According to WC, tetragonal Ga5PtRu4 (No. 123) has a density of states within about 0.2 eV of the Fermi energy of 0.700 states/eV per atom.
According to r²SCAN, orthorhombic CuMg4S5 (No. 71) has a density of states within about 0.2 eV of the Fermi energy of 0.369 states/eV per atom.
At the r²SCAN level, PtPd3Ga4 (R3) shows a density of states within about 0.2 eV of the Fermi energy of 0.233 states/eV per atom.
At the GGA-PBEsol level, Hf2Ti2Mn3Ir (Pmmm) (-0.8% biaxial strain in the (100) plane) shows a density of states within about 0.2 eV of the Fermi energy of 0.799 states/eV per atom, a spin polarisation of the electronic states near the Fermi level of -37.01 %, a highest spin magnetic moment among all atomic sites of 0.547 μB, a strain-induced change in total energy of 2.068 meV per atom and a mean in-plane stress (negative in compression) of -2.921 GPa.
At the GGA-PBEsol level, tetragonal CoRuW2 (No. 123) shows a density of states within about 0.2 eV of the Fermi energy of 0.823 states/eV per atom, a Fermi-surface average of v_F of 4.977 10⁵ m/s, a modulus of rigidity (Hill average) of 137.8 GPa, a VRH Young's modulus of 361.3 GPa, an elastic stiffness constant C11 of 418.9 GPa and an elastic stiffness constant C12 of 302.0 GPa.
According to GGA-PBEsol, cubic Cd3OSn (No. 221) (at the lattice parameters of Ca3SnO) has a density of states within about 0.2 eV of the Fermi energy of 0.454 states/eV per atom, an elastic stiffness constant C11 of 39.79 GPa, an elastic stiffness constant C12 of 46.30 GPa and an elastic stiffness constant C44 of -7.69 GPa.
At the r²SCAN level, cubic GeSc4Te3 (No. 221) shows a density of states within about 0.2 eV of the Fermi energy of 0.466 states/eV per atom, a modulus of rigidity (Hill average) of 43.06 GPa, a VRH Young's modulus of 107.7 GPa, an elastic stiffness constant C11 of 171.9 GPa, an elastic stiffness constant C12 of 22.09 GPa and an elastic stiffness constant C44 of 29.20 GPa.
According to r²SCAN, CrMoSi3C5 (R3m) has a density of states within about 0.2 eV of the Fermi energy of 0.134 states/eV per atom, a spin polarisation of the electronic states near the Fermi level of 16.57 % and a highest spin magnetic moment among all atomic sites of 2.251 μB.
According to HSE, Cd3Zn2Se3Te2 (R3m) (at 4 GPa) has a density of states within about 0.2 eV of the Fermi energy of 0.126 states/eV per atom.
At the HSE level, tetragonal Os4Pd5 (No. 139) shows a density of states within about 0.2 eV of the Fermi energy of 0.826 states/eV per atom.
According to HSE, monoclinic AgCu2Sn5 (No. 8) has a density of states within about 0.2 eV of the Fermi energy of 0.341 states/eV per atom.
According to rMS-RPBEl, cubic Al2Pu (No. 227) (remark: not the ground state; doubtful: the average over energy may be far from the value at the Fermi level itself, and can even change the other way) has a density of states within about 0.2 eV of the Fermi energy of 2.001 states/eV per atom.
At the r²SCAN level, Pt5Ni4Co (P4/mmm) (+5.4% shear strain between [110] and [001]) shows a density of states within about 0.2 eV of the Fermi energy of 0.975 states/eV per atom, a spin polarisation of the electronic states near the Fermi level of -61.02 % and a highest spin magnetic moment among all atomic sites of 2.139 μB.
At the r²SCAN level, tetragonal Fe4Hf3Zr (No. 123) (+1.12% [110]/[001] shear strain) shows a density of states within about 0.2 eV of the Fermi energy of 0.249 states/eV per atom, a strain-induced change in total energy of 0.480 meV per atom and a stress in shear of 0.890 GPa.
According to GGA-PBEsol, orthorhombic C2GeSi7 (No. 44) (external pressure of 3 GPa) has a density of states within about 0.2 eV of the Fermi energy of 0.231 states/eV per atom.
At the LDA level, orthorhombic CoFe2Ni3Pt2 (No. 47) shows a density of states within about 0.2 eV of the Fermi energy of 0.791 states/eV per atom, a spin polarisation of the electronic states near the Fermi level of -41.53 % and a highest spin magnetic moment among all atomic sites of 2.840 μB.
According to LDA, A15 V3Ir (Pm-3n) (+3% shear strain between [110] and [001]) (remark: doubtful) has a density of states within about 0.2 eV of the Fermi energy of 0.718 states/eV per atom.
At the LAK level, monoclinic P2W (No. 12) (+3.38% [010]/[100] shear strain) shows a density of states within about 0.2 eV of the Fermi energy of 0.262 states/eV per atom.
At the GGA-PBEsol level, tetragonal Nb4Ti (No. 87) (external pressure of 3 GPa) shows a density of states within about 0.2 eV of the Fermi energy of 1.549 states/eV per atom.
According to r2SCAN+SOC, cubic FeGa (No. 221) (at the lattice parameters of AgGa) has a density of states within about 0.2 eV of the Fermi energy of 1.005 states/eV per atom, a highest spin magnetic moment among all atomic sites of 3.160 μB and a largest orbital moment magnitude on any atom of 0.099 μB.
According to r²SCAN, B19 TiAu (Pmma) (-1.5% uniaxial strain along [010]) has a density of states within about 0.2 eV of the Fermi energy of 0.738 states/eV per atom, a Fermi-surface average of v_F of 3.670 10⁵ m/s, a spin polarisation of the electronic states near the Fermi level of 11.39 %, a highest spin magnetic moment among all atomic sites of 0.893 μB, a strain-induced change in total energy of 1.189 meV per atom and a uniaxial stress σ (positive in tension) of -1.292 GPa. Measurements on unstrained TiAu (orthorhombic Pmma) find an ordered moment of 0.15 μB (for Ti, neutron diffraction).
At the WC level, hexagonal B2Fe (No. 191) shows a density of states within about 0.2 eV of the Fermi energy of 0.641 states/eV per atom, a Fermi-surface average of v_F of 3.378 10⁵ m/s, a spin polarisation of the electronic states near the Fermi level of -48.65 % and a highest spin magnetic moment among all atomic sites of 0.683 μB.
According to r²SCAN, tetragonal Sb4Sc2Zn (No. 115) (biaxially strained by +1.6% in the (001) plane) (remark: doubtful: the k-mesh, or the interpolation on it, may be too coarse) has a density of states within about 0.2 eV of the Fermi energy of 0.322 states/eV per atom.
At the r2SCAN+SOC level, D03 Fe3Si shows a density of states within about 0.2 eV of the Fermi energy of 0.738 states/eV per atom, a highest spin magnetic moment among all atomic sites of 2.618 μB and a largest orbital moment magnitude on any atom of 0.053 μB. Experimentally, it has an ordered moment of 2.15 μB (Cu2MnAl type, for Fe, Fe II site).